Computed values

Within PBE+D3(BJ), chromic anhydride (CrO3) (Ama2, no. 40) is found to have a lattice constant a of 5.749 Å, a lattice constant b of 8.478 Å, a lattice constant c of 4.782 Å, a density of 2.849 g/cm³, a mean distance to the nearest neighbour of 1.626 Å and a mean distance from Cr to its 4 nearest neighbours of 1.670 Å. As measured, it has a = 5.743, b = 8.557, c = 4.789 Å (diffraction, on the paper's own axes) and a density of 2.81 g/cm³ (orthorhombic).
Within PBE+D3(BJ), Sb at the Se position (next to 3 W) in TaWSe4 (P-6m2, no. 187) (1-in-16 doping, with +0.5% equibiaxial strain parallel to (0001)) is found to have a lattice constant a of 3.380 Å, a lattice constant c of 12.34 Å, a mean distance from the doped site to its 3 nearest neighbours of 2.740 Å and a change in volume per atom of -1.353 %.
Ga at the Al position in Rh3Al (P6_3/mmc, no. 194) (substitution level 1/6) was studied in rSCAN (remark: doubtful: it includes the strain energy of another functional's geometry), where its substitution energy equals 0.71 eV.
Within DFT-PBEsol, the (110) surface of Th3B2C3 (P2/m) (7.8 Å film) is found to have a surface energy of 1.25 J/m².
the (0 1 0) MnP-type palladium monosilicide surface (t_film = 3.5 Å) was studied in revPBE, where its work function equals 4.42 eV.
Within HSE03, P at the S position (site 4 of 5) in Mg3Zn3S5Se (P3m1, no. 156) (dopant: P, 20%) is found to have a calculated widest gap near the Fermi level of 1.729 eV and a calculated gap between filled and empty levels of 0.000 eV.
Fe at the Al position in AlGa3P4 (P-43m, no. 215) (substitution level 1/4) was studied in PET-OMat-S+D3(BJ) (machine-learned potential), where its substitution energy equals 1.95 eV.
Within WC, a 2D slab of SnSb2Te4 is found to have an ionization potential of 4.97 eV.
The (11-20) surface of LaYO3 (P3m1) (5.7 Å film) was studied in DFT-PBEsol, where its ionization potential equals 3.89 eV.
The (11-20) surface of Ti2CN (R-3m) (8.9 Å film) was studied in DFT (LDA), where its surface energy equals 3.77 J/m².
the (1 0 0) ZrTiGe2Si2 surface (C2, no. 5) (t_film = 4.4 Å) was studied in DFT (LDA) (remark: doubtful: it includes the strain energy of another functional's geometry), where its surface energy equals 1.62 J/m².
Within PET-OMAD-S (machine-learned potential), orthorhombic PdSn is found to have a formation energy of -0.58 eV per atom.
Within DFT-r2SCAN, Ge at the Si position (site 1 of 4) in TaSi4C5 (P3m1, no. 156) (substitution level 1/16) is found to have a lattice constant a of 3.133 Å, a lattice constant c of 13.16 Å, a mean distance from the doped site to its 4 nearest neighbours of 1.967 Å and a change in volume per atom of 0.723 %.
Within PBE+D3, the (010) surface of MgCuAl2 (Cmcm) (9.2 Å film) (remark: doubtful: the cell isn't fully relaxed) is found to have a work function of 3.59 eV.
the (11-20) NaKCl2 surface (R-3m, no. 166) (t_film = 6.4 Å) was studied in DFT-PBE, where its ionization potential equals 5.81 eV.
Ir at the Nb position in rhombohedral potassium metaniobate (substitution level 1/9) was studied in DFT-PBEsol, where its net spin moment of the cell equals 2 μB.
Fe3Co (Cmmm, no. 65) was studied in PET-OMat-S (machine-learned potential), where its volume equals 11.5 Å³ per atom.
A neutral Lu-on-Ga antisite in LuGa3 (Pm-3m, no. 221) (simulation box of 32 atoms) was studied in DFT (LDA), where its density of states within about 0.4 eV of the Fermi level equals 0.373 states/eV per atom.
Within PET-MAD-S 1.6+D3(BJ) (machine-learned potential), ZnGeBr6 (R3) (remark: without LO-TO splitting) is found to have a highest zone-center phonon frequency of 246 cm⁻¹.
FeCo2Ni (P4/mmm) was studied in DFT (LDA), where its net magnetic moment equals 1.54 μB per atom.
Within DFT (LDA), a neutral Zn-site vacancy (site 1 of 4) in Zn4Si3GeN8 (P1, no. 1) (simulation box of 32 atoms) is found to have a net spin moment of the cell of 2 μB and a largest spin moment on one atom of 0.507 μB.
Pd3Ni5 (Pm, no. 6) was studied in PET-OMat-S (machine-learned potential), where its shear modulus (Hill average) equals 54.77 GPa, its Young's modulus (Hill average) equals 149.3 GPa and its Poisson's ratio (Hill average) equals 0.363.
magnesium titanium trioxide (MgTiO3) (P-1, no. 2) was studied in DFT-PBEsol (remark: doubtful: it relaxed to a cell whose proportions differ from the given one's by over 8%), where its calculated widest gap near the Fermi level equals 3.555 eV and its calculated gap between filled and empty levels equals 3.555 eV. When MgTiO3 (R-3) is measured, the band gap is 3.7 eV (298 K).
Within DFT-PBE, a neutral Al vacancy (next to 4 P) in Al2PAs (R3m) (32-atom cell) (remark: doubtful: the cell, or its vacuum, may be too small for this result) is found to have a mean outward shift of the defect site's first shell of neighbours of 0.309 Å and a largest shift of a host atom of 0.899 Å.
Within DFT-PBEsol, the (1 1 0) FeIrAl2 surface (Fm-3m, no. 225) (t_film = 4.1 Å) is found to have a mean distance to the nearest neighbour of 2.570 Å, a distance between the film's outermost nuclei of 2.599 Å and a shortest distance between two atoms of 2.568 Å.
Within vdW-DF-C09, the (001) surface of rock-salt TiN (Fm-3m) (18.9 Å film) is found to have a work function of 2.94 eV. In the lab, TiN (Fm-3m) shows a work function of 4.7 eV.
Within optB88-vdW, the (100) surface of ZrO2 (P42/nmc) (8.9 Å film) is found to have a surface energy of 1.77 J/m². As measured, ZrO2 (tetragonal, P42/nmc) has a mean surface energy of 0.9 J/m² (nanostructure, surface enthalpy, nanocrystalline samples, area from XRD crystallite size, oxide melt solution calorimetry).
A thin (10-10)-oriented layer of CrFe2 (~10 Å slab cut parallel to {211} of the cubic parent structure, with Ru occupying the outermost Fe sites) was studied in DFT-PBEsol (remark: doubtful), where its work function equals 4.79 eV.
Within DFT-PBE, WMoC (I-4m2, no. 119) is found to have a lowest optical phonon at the zone centre (negative if imaginary) of 126.7 cm⁻¹.
Within PET-OMat-S+D3(BJ) (machine-learned potential), a 2D slab of indium(II) telluride (InTe) (P6_3/mmc, no. 194) (3-layer slab) is found to have a cleavage energy of 0.31 J/m².
Within DFT-PBEsol, Y2TeSe (R-3m, no. 166) is found to have a lattice constant a of 4.142 Å and a lattice constant c of 20.67 Å.
A neutral Si vacancy (site 1 of 3) in TaSi3C4 (Cm) (24-atom cell) was studied in DFT-r2SCAN, where its density of states within about 0.4 eV of the Fermi level equals 0.265 states/eV per atom.